Computed values

Crystal & Symmetry & Case & experiment & Method & Remark & Result \\
\hline
CeBaNaSbO6 & F-43m & -0.5% uniaxial strain along [111] & - & PBEsol & doubtful & directionally averaged hole effective mass (harmonic mean) 1.761 m_0 \\
ScAlO3 (scandium aluminate) & C2/c & at 4 GPa & - & TPSS & - & average electron effective mass 2.17 m_0 \\
BaCaCu2O4 & Amm2 & at 2 GPa & - & WC & - & N(E) within ~0.2 eV of EF 0.183 states/eV per atom \\
PbSiGe2 & P3m1 & +1.6% biaxial strain in the (0001) plane, other dimensions held & - & PBEsol & - & N(E) within ~0.4 eV of EF 0.173 states/eV per atom; strain-induced change in total energy 5.191 meV per atom; direction-averaged in-plane stress σip (positive for tension) 1.926 GPa \\
Hf & Fm-3m & - & - & PBE & - & N(E) within ~0.2 eV of EF 1.496 states/eV per atom; mean magnitude of the group velocity on the Fermi surface 4.433 10⁵ m/s; polarization-averaged intraband plasma energy 6.178 eV; directionally averaged resistivity–mean free path product 6.322 10⁻¹⁶ Ω m² \\
γ-Ge3N4 & Fd-3m & - & - & r²SCAN & doubtful & directionally averaged hole effective mass (harmonic mean) 0.919 m_0 \\
SrGeMoO6 & P312 & -0.75% biaxial strain in the (11-20) plane & - & HSE06@PBE & - & calculated band-gap energy 3.7 eV \\
TaP & Fm-3m & - & TaP (I41md): bulk modulus = 225 GPa (synchrotron XRD in a diamond anvil cell) & optB88-vdW & - & bulk modulus B 181 GPa \\